Simulation summary

Compound & Symmetry & Method & Remark & Calculated E$_g$ [eV] & experiment \\
\hline
hexagonal InTe & P6$_3$/mmc & GW (G0W0@PBE) & doubtful: the step to a band edge, which was taken from another method's bands, may not hold here & 0.67 & InTe (P63/mmc): band gap = 1.8 eV (film, 2 layers, scanning tunnelling spectroscopy) \\